First-principles data

[GGA-PBEsol] Ba2PCl (space group R-3m), -1.5% biaxial strain in the (10-10) plane: volume = 33.3 Å³ per atom; vs observed: unstrained Ba2PCl (R-3m): volume 35.15 Å³/atom (diffraction)
[LDA] Mn2AgAl (space group P4/mmm), spins alternating (100) planes: volume = 13.2 Å³ per atom
[revPBE] Pb3HgMgTe5 (space group R3m), at 4 GPa: volume = 30.8 Å³ per atom
[PET-MAD-S 1.6 (machine-learned potential)] trigonal HgCdSe2 (space group P3m1): volume = 29.3 Å³ per atom
[PET-OMAD-S+D3(BJ) (machine-learned potential)] hexagonal barium dichloride (space group P-62m): volume = 27.2 Å³ per atom; vs observed: BaCl2 (Fm-3m): volume 32.95 Å³/atom (diffraction)
[GGA-PBE] cubic AgCu2Ga (space group F-43m): volume = 14.4 Å³ per atom
[r²SCAN] zincblende SnGe: volume = 28.7 Å³ per atom
[r²SCAN] monoclinic TiSiN2O (space group P2_1), +3% equibiaxial strain in (001): volume = 14.5 Å³ per atom
[r²SCAN] rhombohedral KNaI2 (space group R-3m): volume = 38.8 Å³ per atom
[GGA-PBE] orthorhombic HfTi4N5 (space group Immm), pressure: 4 GPa: volume = 9.9 Å³ per atom
[GGA-PBEsol] delafossite copper scandium oxide (space group R-3m), pressure: 6 GPa: volume = 12.2 Å³ per atom; vs observed: CuScO2 (R-3m) at ambient pressure: volume 12.75 Å³/atom (diffraction)
[vdW-DF2] Ti3VB4 (space group Pm), +2% biaxial strain in the (001) plane: volume = 11.1 Å³ per atom
[GGA-PBE] rhombohedral perovskite BiAlO3: volume = 11.5 Å³ per atom
[CHGNet 0.3.0 (machine-learned potential)] LiLa2FeO6 (space group R-3), +1.2% biaxial strain in the (0001) plane: volume = 11.9 Å³ per atom
[GGA-PBE] Pt7NiGeSi7 (space group Pm), +2.4% uniaxial strain along [010]: volume = 15.3 Å³ per atom
[r²SCAN] monoclinic Mg2ZnSn2 (space group P2/c): volume = 23.8 Å³ per atom
[PET-OMat-S (machine-learned potential)] triclinic Al2TaNbN4O2 (space group P1), -0.8% [100] uniaxial strain: volume = 16.5 Å³ per atom
[LDA] TaNb2N3 (space group P-6m2), +0.75% biaxial strain in the (0001) plane: volume = 10.6 Å³ per atom
[GGA-PBE] orthorhombic titanium monosilicide (space group Cmmm), +3% equibiaxial strain in (001): volume = 15.2 Å³ per atom
[r²SCAN] Sn4SSe7 (space group C2): volume = 32.1 Å³ per atom
[GGA-PBE] monoclinic Zr3TiNb2N6 (space group Pm): volume = 11.3 Å³ per atom
[GGA-PBE] trigonal GeSiC2 (space group P3m1), -1% equibiaxial strain in (0001): volume = 11.1 Å³ per atom
[GGA-PBE] tetragonal copper indium oxide (space group P4mm): volume = 13.2 Å³ per atom; vs observed: CuInO2 (R-3m): volume 13.60 Å³/atom (diffraction)
[GGA-PBEsol] rhombohedral CdPbSSe (space group R3m): volume = 31.2 Å³ per atom